Computed values

Within vdW-DF-C09, tetragonal Ni3In (#139) (remark: doubtful: it includes the strain energy of another functional's geometry) is found to have a ΔH_f of 0.00 eV/atom. Measurements on Ni3In (P63/mmc) find a formation enthalpy of -46.93 kJ/mol (298.15 K, experimental value quoted from Schmid).

Within PET-OMat-S (machine-learned potential), hexagonal PdCu2Sn2 (#187) is found to have a ΔH_f of -0.13 eV/atom.

Hf2Ti2BiSb (I4mm) was studied in r2SCAN+SOC (remark: doubtful: it includes the strain energy of another functional's geometry), where its ΔH_f equals -0.37 eV/atom.

orthorhombic Rh4Cu2Ag3 (#71) was studied in DFT (PBEsol), where its ΔH_f equals 0.24 eV/atom.